* Ba7 Na1 O32 Sr8 in P1, #1: r2SCAN0 computed bandgap 2.73 eV
* KBaNi4P4 in Cmmm: DFT-r2SCAN magnetization M 0.00 μ_B/atom
* orthorhombic BaSi₂: DFT-HSE06 computed Eg (direct) 1.37 eV, computed energy gap including spin-orbit interaction 1.25 eV, volumetric mass density 3.68 g cm⁻³, energy above the convex hull of competing phases -23 meV atom⁻¹; vs experiment: band gap = 1.3 eV (orthorhombic BaSi2 type, 300 K, indirect), density = 3.68 g/cm³ (orthorhombic BaSi2 type); BaSi2 (Pnma): smallest direct gap = 1.39 eV (film, 500 nm, 295 K, direct absorption edge from photocurrent spectrum)
* Ca1 Cd3 O4 in I4/mmm, #139: r2SCAN+rVV10 volumetric mass density 7.03 g cm⁻³, energy above the convex hull of competing phases 0 meV atom⁻¹, cohesive energy 4.00 eV atom⁻¹
* Al3 Ga1 N4 in Pm, #6: DD-RSH-CAM with spin-orbit coupling computed bandgap 5.71 eV; vs experiment: Al0.75Ga0.25N (alloy, wurtzite, P63mc): band gap = 5.25 eV (film, 300 K, deep-UV photoluminescence)
* B20 CoSi in P2₁3, #198, isolated As impurity: DFT-r2SCAN solution energy of As relative to its pure element 0.64 eV, ΔH_sol(As) at saturation 1.05 eV, As solute misfit volume ΔV 3.1 Å^3
* Ba1 S3 Te1 in Pnma, #62: DFT-HSE06 computed bandgap 2.72 eV
* Ga3 N20 O56 Pt1 in C2, #5: DFT-HSE06 computed bandgap 2.72 eV
* Cs1 F4 Zn1 in C2/c, #15: DFT-r2SCAN bulk modulus K 35 GPa
* Cu1 K1 O1 in I4/mmm, #139: DFT-r2SCAN elastic shear modulus 15 GPa, Young's modulus (Y) 40 GPa
* CaZnO2 in Pnma: r2SCANh computed bandgap 3.56 eV
* S2 Sc4 Tl1 in Cmcm, #63: r2SCAN+rVV10 bulk modulus K 90 GPa
* FeGeSbO6 in P-31c: r2SCAN+U magnetization M 0.00 μ_B/atom
* Ge5 Te6 in R-3m, #166: optB86b-vdW volumetric mass density 6.25 g cm⁻³, energy above the convex hull of competing phases 14 meV atom⁻¹, density of states at the Fermi level 0.58 per eV per atom
* CuBe31O32 in Fmm2: DFT-r2SCAN bulk modulus K 209 GPa
* Ca1 I4 Mn1 in C2/m, #12: r2SCAN+rVV10 heat of formation -1.31 eV atom⁻¹